tetragonal SnIn$_2$F$_4$ (I4/mmm), on the lattice of In2PbF4 | rev-vdW-DF2 | median optical transition energy E$_{med}$ 4.014 eV
orthorhombic Ag$_3$PdLa$_4$ (Pmm2), +0.75% biaxial strain in the (001) plane | HSE06 | volume 28.6 Å3/atom
HoFe3B2 (P6/mmm) | r²SCAN | spin polarisation in the vicinity of the Fermi level -76.38 % | largest local spin magnetic moment μ$_{spin}$ 3.470 μB
orthorhombic Cd$_4$PbSe$_5$ (Imm2) | mBJ | electron effective mass 0.59 mₑ
trigonal ordered MgS$_{0.125}$Se$_{0.875}$ (P3m1) | evGW0@r2SCAN | calculated direct band gap 4.464 eV
tetragonal Hf$_5$Te$_4$ (I4/m), +1% biaxial strain in the (001) plane, other dimensions held | BLYP | density of states within about 0.2 eV of the Fermi energy 0.579 states/eV per atom
orthorhombic ordered Hf$_{0.5}$Ti$_{0.5}$Au$_4$Zn$_3$ (Cmmm) | r²SCAN | unit-cell parameter a 6.786 Å | unit-cell edge length b 13.24 Å | c 5.801 Å | D$_{calc}$ 13.99 g/cm3 | average nearest-neighbor distance 2.743 Å | shortest Au nearest-neighbour distance 2.717 Å
PtCuZn4 (C2/m) | LDA | density of states within about 0.2 eV of the Fermi energy 0.299 states/eV per atom
cubic Nb$_2$Lu$_2$O$_7$ (Fd$\bar{3}$m) | PBEsol+DMFT | largest long-lived d-shell local moment in the paramagnetic state 0.235 μB | largest instantaneous d-shell magnetic moment 1.431 μB | quasiparticle mass enhancement factor m*/m$_b$ 1.314
tetragonal PtIn$_2$ (I4/mcm), on the lattice of In2Cu | WC | density of states within about 0.4 eV of the Fermi energy 0.363 states/eV per atom
Sr6N2BiAs (Fm-3m) | optB88-vdW (remark: doubtful: the gap is so narrow that the bands may be inverted) | directionally averaged hole effective mass (harmonic mean) 0.151 mₑ
monoclinic Ni$_3$CoGeSi$_3$ (Pm) | r²SCAN | E$_{form}$ -0.41 eV/atom
monoclinic NiCoSi$_2$ (P2$_1$/m) | r²SCAN | magnetization M 0.12 μB per atom
hexagonal Mo$_2$WSe$_6$ (P$\bar{6}$m2), -3% biaxial strain in the (0001) plane | HSE06+D3 | lattice strain perpendicular to the (0001) planes 1.076 %
orthorhombic CuIrRuNb (Pmmm) | vdW-DF | density of states within about 0.2 eV of the Fermi energy 0.986 states/eV per atom | mean Fermi velocity ⟨v$_F$⟩ 2.731 10⁵ m/s
orthorhombic-I ZrO2 (Pbca), +1.6% biaxial strain in the (001) plane | rigid-ion Morse (force field) | volume 11.6 Å3/atom; vs measured: unstrained ZrO2 (P21/c): volume = 11.72 Å³/atom (diffraction)
tetragonal Ag$_4$AuNi (P4/mmm) | LDA | density of states within about 0.2 eV of the Fermi energy 0.517 states/eV per atom
tetragonal Zn$_2$MgO$_3$ (I$\bar{4}$m2), +1% biaxial strain in the (110) plane | LDA | volume 11.6 Å3/atom
Ti12CO3N2 (Cmm2), at 2.5 GPa | r2SCAN+rVV10 | volume 12.1 Å3/atom
hexagonal AuAgNa$_2$Te$_2$ (P$\bar{6}$m2) | LDA | volume 24.5 Å3/atom
rhombohedral In$_2$Zn$_3$Se$_6$ (R3), +0.75% uniaxial strain along [11-20] | HSE06 | calculated direct band gap 1.897 eV | directionally averaged hole effective mass (harmonic mean) 0.411 mₑ | ΔE vs. the undeformed cell 0.231 meV/atom | σ (uniaxial, tension positive) 0.420 GPa
trigonal ZnS (zinc monosulfide) (P3m1) | PBEsol | volume 19.2 Å3/atom; vs measured: ZnS (8-layer polytype, P63mc): volume = 19.71 Å³/atom (diffraction)
tetragonal MoP (molybdenum monophosphide) (I4$_1$md) | PBEsol+DMFT | calculated band gap E$_g$ 0.00 eV; vs measured: MoP (P-6m2): band gap = 0 eV (a metal, no gap)
trigonal Yb$_2$O$_2$S (ytterbium oxysulfide) (P$\bar{3}$m1), at 3 GPa | PBEsol | volume 14.7 Å3/atom